First-principles data

1. PtLiSb3 (I4mm): PBE+D3(BJ) density of states within about 0.2 eV of the Fermi energy 0.485 states/eV per atom
2. RhO2, two-dimensional (2D) nanosheet: PBEsol unit cell dimension a 3.045 Å, mean distance to the closest neighbouring atom 1.983 Å, geometric thickness (center to center of the outermost atoms) 1.836 Å, shortest O–X distance (X in the first shell) 1.983 Å, largest O–ligand distance in the first coordination shell 1.983 Å
3. Er2Ni3Sn5 (Ibam): PBE mean atomic volume 20.6 A^3/atom
4. Ni6BSi2 (P-62m), -0.5% equibiaxial strain in (0001): PBE mean atomic volume 10.3 A^3/atom; vs expt.: unstrained Ni6BSi2 (P-62m): volume 10.38 Å³/atom (diffraction)
5. Ge4S3Te (R-3m): r2SCAN computed band-gap energy 0.16 eV
6. BiMn2VO7 (Cm), -1% equibiaxial strain in (001): LAK maximum site-projected spin moment 3.742 μB
7. Sc5NiSb3 (P63/mcm): LDA density of states within about 0.4 eV of the Fermi energy 0.943 states/eV per atom
8. GdZn2 (P6/mmm), at p = 3 GPa: r2SCAN net spin moment 2.56 μB per atom
9. Ta3WMo4N4 (P4mm), +0.75% equibiaxial strain in (001): PET-MAD-S 1.6 (machine-learned potential) strain energy 2.356 meV atom⁻¹, mean in-plane stress (negative in compression) 4.047 GPa
10. Sr2RuNbO6 (I4/m), -1.5% equibiaxial strain in (001): PBE mean atomic volume 12.6 A^3/atom
11. calcite-type ScBO3: PBE mean atomic volume 10.3 A^3/atom; vs expt.: volume 9.93 Å³/atom (diffraction)
12. WAs2 (I4/mmm): LDA mean atomic volume 17.4 A^3/atom
13. CdI2, two-dimensional (2D) nanosheet, ε_biax = -1% in plane: PBE (remark: doubtful) hole effective mass mh* harmonically averaged over directions 2.620 m_0
14. Zn2SSe (P3m1), at 1 GPa: PBE computed band-gap energy 1.64 eV
15. PbZrO3 (P4mm), -1% biaxial strain in the (001) plane: PW91 hole effective mass mh* harmonically averaged over directions 0.562 m_0
16. Sn4Se5S3 (Cm), uniaxially strained by +0.5% along [100]: PET-OMat-S+D3(BJ) (machine-learned potential) mean atomic volume 25.1 A^3/atom
17. D8m W5Si3, uniaxially strained by -1% along [001]: PET-OMAD-S (machine-learned potential) mean atomic volume 14.1 A^3/atom
18. Co4HfZrNi4 (Cmmm), keeping the Co4HfZrSi4 lattice: PBEsol net spin moment 0.65 μB per atom
19. Ga6AlP3As4 (R3m): r2SCAN hole effective mass mh* harmonically averaged over directions 0.208 m_0
20. NiNbS4 (P-6m2), +2.4% equibiaxial strain in (0001): vdW-DF-cx density of states within about 0.2 eV of the Fermi energy 0.532 states/eV per atom, strain energy 11.21 meV atom⁻¹, mean in-plane stress (negative in compression) 4.416 GPa
21. Ge4S2SeTe (I-4m2), at p = 8 GPa: MACE-MPA-0 (machine-learned potential) mean atomic volume 20.4 A^3/atom
22. V3WC4 (Pm-3m): MACE-MPA-0 (machine-learned potential) lowest optical-branch frequency at the BZ center (negative for an imaginary mode) 148.7 cm^-1
23. VNbCSi (R3m), keeping the TiNbCSi lattice: LAK density of states within about 0.2 eV of the Fermi energy 0.898 states/eV per atom, mean Fermi speed 3.536 10⁵ m/s
24. InTe (P-6m2), +1.5% equibiaxial strain in (0001): PBE+D3(BJ) (remark: without LO-TO splitting) maximum zone-center phonon frequency (no LO-TO splitting) 199 cm^-1